NaMn<sub>2</sub>SbTe in No. 1 | r2SCAN+rVV10 | ΔE<sub>f</sub> -0.51 eV per atom
Mg<sub>3</sub>PtAu<sub>2</sub>Al<sub>3</sub> in No. 189 | DFT-r2SCAN | ΔE<sub>f</sub> -0.65 eV per atom
BaMn(SeO<sub>4</sub>)<sub>2</sub> in No. 150 | DFT-r2SCAN | ΔE<sub>f</sub> -1.51 eV per atom
LiCrVO<sub>3</sub> in No. 44 | DFT-r2SCAN | ΔE<sub>f</sub> -2.35 eV per atom
K2AuH5 in P4/mmm | DFT-PBE | ΔE<sub>f</sub> -0.10 eV per atom
NaLiP<sub>2</sub>O<sub>6</sub> in No. 21 | DFT-HSE06 | ΔE<sub>f</sub> -2.28 eV per atom
Mn<sub>4</sub>TiO<sub>8</sub> in No. 12 | r2SCAN+U | ΔE<sub>f</sub> -2.27 eV per atom
NaSbO<sub>2</sub>(OH)<sub>2</sub> in No. 18 | r2SCAN+rVV10 | ΔE<sub>f</sub> -1.54 eV per atom
KGaGeAs<sub>2</sub> in No. 186 | DFT-r2SCAN | ΔE<sub>f</sub> -0.44 eV per atom
Zr<sub>8</sub>Co<sub>9</sub>Sb<sub>8</sub> in No. 216 | DFT-r2SCAN | ΔE<sub>f</sub> -0.66 eV per atom
Ta<sub>3</sub>Ir<sub>7</sub>Cu<sub>10</sub> in No. 123 | DFT-PBE | ΔE<sub>f</sub> -0.29 eV per atom
inverse tetragonal Heusler Mn<sub>2</sub>PtSn | r2SCAN+rVV10 | ΔE<sub>f</sub> -0.37 eV per atom
SbOCl3 in I-43m | r2SCAN+D4 | ΔE<sub>f</sub> -1.02 eV per atom
Hf<sub>3</sub>Te<sub>4</sub>S in No. 164 | r2SCAN+rVV10 | ΔE<sub>f</sub> -1.11 eV per atom
BaMg(CO3)2 in R-3m | r2SCAN+rVV10 | ΔE<sub>f</sub> -2.38 eV per atom [experiment: formation enthalpy = -2351 kJ/mol (powder, 298.15 K, temperature dependence of the solubility product)]
Mg<sub>2</sub>AgAlGe<sub>2</sub> in No. 115 | DFT-PBE | ΔE<sub>f</sub> -0.09 eV per atom
Sc<sub>3</sub>Co<sub>4</sub>Al in No. 139 | DFT-PBE | ΔE<sub>f</sub> -0.40 eV per atom
LiScPtSn in No. 216 | DFT-r2SCAN | ΔE<sub>f</sub> -1.00 eV per atom
VFeP in No. 62 | DFT-r2SCAN | ΔE<sub>f</sub> -0.71 eV per atom
Mn<sub>3</sub>V<sub>3</sub>O<sub>10</sub> in No. 2 | r2SCAN+U | ΔE<sub>f</sub> -2.31 eV per atom
PrFe4P12 in Im-3 | DFT-PBE | ΔE<sub>f</sub> -0.62 eV per atom
Ru<sub>2</sub>ZrAl in No. 225 | DFT-r2SCAN | ΔE<sub>f</sub> -0.74 eV per atom
Co<sub>6</sub>Fe<sub>3</sub>Ge<sub>3</sub>O<sub>16</sub> in No. 160 | r2SCAN+U | ΔE<sub>f</sub> -1.60 eV per atom
NiCr2O7 in P21 | r2SCAN+U | ΔE<sub>f</sub> -1.53 eV per atom